Computed values

Formula	Space group	Theory	Remark	Result	experiment
RbBiO₂	C2/c	r2SCAN	-	K_0 28 GPa	-
BaSr₂(PO₄)₂	R3m	HSE06	-	volume 13.7 Å³ per atom	-
chalcopyrite CdSiAs₂	-	DD-RSH-CAM with spin-orbit coupling	-	theoretical E_g^dir − E_g (DD-RSH-CAM) 0.00 eV	-
CaPtSi(201) slab	P2₁3	r2SCAN	-	γ_surf 1.23 J m-2	-
Sc₃MgAg₄	R3̄m	r2SCAN	-	volume 19.5 Å³ per atom	-
Li₂CaGeO₄	I4̄2m	r2SCAN	-	volume 10.8 Å³ per atom	volume = 10.89 Å³/atom (diffraction)
RhSn₆Ir₃S₆	R3̄	r2SCAN	-	net magnetization 0.00 Bohr magnetons per atom	-
TlHoTe2	R-3m	HSE06 with spin-orbit coupling where it matters, averaged at 300 K, over all directions	without spin-orbit coupling	HSE06 mean hole effective mass m_h* 0.20 m_e	-